YSc6GaN8 (space group Pmm2), As substituting for N (site 4 of 8), 1 in 16 | PET-MAD-S 1.6 (machine-learned potential) | substitution energy: 4.41 eV
FeNi$_7$Pd$_2$ (space group P2/m) | r²SCAN | average DOS within approximately ±0.4 eV of the Fermi level: 0.995 states/eV per atom | spin polarization around the Fermi energy: -70.43 % | maximum local spin moment: 3.157 μ_B
(010)-oriented Ca$_3$NiPd surface (space group P2$_1$/m), t$_{film}$ = 4.2 Å | optPBE-vdW (remark: doubtful: it includes the strain energy of another functional's geometry) | surface formation energy: 0.70 J/m^2
As$_2$Ga$_6$NSb$_3$ (space group Pm) | PET-OMAD-S (machine-learned potential) | frequency of the highest optical mode at Γ in the computed cell: 519.8 cm^-1
ordered BaGaAlSe$_{3.5}$S$_{0.5}$ (space group Cm) | r2SCAN+D3(BJ) (remark: doubtful: it includes the strain energy of another functional's geometry) | enthalpy of formation: -1.42 eV atom⁻¹
(001)-oriented PdSbZr surface (space group Pnma), t$_{film}$ = 7.9 Å | r2SCAN+SOC | average DOS within approximately ±0.2 eV of the Fermi level: 0.688 states/eV per atom
palmierite-type O$_8$Sr$_3$V$_2$, Ca replacing Sr (6-fold site), substituted fraction x = 1/12 | r²SCAN | substitution energy: 0.40 eV
Pb2SeTe (space group R3m), (11-20) surface, 8.7 Å film | HSEsol | theoretical E$_g$: 1.83 eV [expt.: bulk PbSe0.5Te0.5 (alloy, Fm-3m): band gap 0.3 eV (300 K, optical gap)]
Sc2CuSe (space group Cmcm), (001) surface, 11.6 Å film | r²SCAN | electron work function: 3.30 eV
(010)-oriented Ru$_2$V$_3$W surface (space group Cmmm), t$_{film}$ = 12.7 Å | GGA-PBEsol | surface formation energy: 3.19 J/m^2
Cu$_3$Ga$_4$PdY$_2$ (space group P$\bar{4}$m2), neutral Y vacancy defect, simulation box of 30 atoms | r²SCAN | average DOS within approximately ±0.4 eV of the Fermi level: 0.451 states/eV per atom
(110)-oriented ordered AgCl$_{0.5}$Br$_{0.5}$ surface (space group Fmm2), t$_{film}$ = 8.1 Å | GGA-PBEsol | ionization potential: 5.89 eV
BiO$_3$Y (space group Pna2$_1$) | r²SCAN | photon energy at which the absorption coefficient reaches 10 μm⁻¹: 3.864 eV | reflectivity at 589 nm: 16.46 % | real refractive index (589 nm): 2.365 | optical constant k at λ = 589 nm: 0.000 | real refractive index (193 nm): 2.308 | optical constant k at λ = 193 nm: 1.472
(100)-oriented BiSb$_3$Se$_6$ surface (space group P2$_1$/m), t$_{film}$ = 11.4 Å | r²SCAN | conduction band minimum below the vacuum level: 4.42 eV
fergusonite LaNbO4 (space group C2/c), Ag substituting for Nb, 1 in 4 | GGA-PBEsol | substitution energy: 12.54 eV
Heusler Co$_2$FeSi, Al replacing Co, substituted fraction x = 1/16 | PBEsol+DMFT | long-time d-shell moment in the paramagnet (maximum over sites): 2.432 μ_B | max. d-shell μ$_{inst}$: 2.658 μ_B
Nb2Te3 (space group P21/m), (110) surface, 9.5 Å film | r²SCAN | conduction band minimum below the vacuum level: 3.64 eV
Nb2Ru3Al (space group P4/mmm) | r²SCAN | unit-cell edge length a: 3.110 Å | lattice constant c: 9.281 Å
Ca$_5$Ga$_3$ (space group Fmmm), Ba replacing Ca (4-fold site), substituted fraction x = 1/20 | r²SCAN | substitution energy: 0.38 eV
In$_5$Pt$_{11}$ (space group P2/m), neutral Pt vacancy defect (site 6 of 7), simulation box of 32 atoms | HSE | average DOS within approximately ±0.4 eV of the Fermi level: 0.341 states/eV per atom
ordered W$_{0.2}$Mo$_{0.8}$S$_{0.8}$Se$_{1.2}$, 2D sheet | MS1 (remark: doubtful) | ionization potential: 5.70 eV
AgBr$_3$ClRb$_2$ (space group Amm2) | LDA | bulk modulus K: 16 GPa
CuFeSb (space group R$\bar{3}$m), Mo replacing Fe, substituted fraction x = 1/8 | r²SCAN | average DOS within approximately ±0.4 eV of the Fermi level: 0.562 states/eV per atom | spin polarization around the Fermi energy: -34.00 % | net spin magnetisation per cell: 16.59 μ_B | maximum local spin moment: 2.520 μ_B
Ge8SSe3Te4 (space group Pm), P substituting for Te (site 4 of 4), 1 in 8 | MACE-MPA-0 (machine-learned potential) (remark: doubtful: it includes the strain energy of another functional's geometry) | substitution energy: 0.71 eV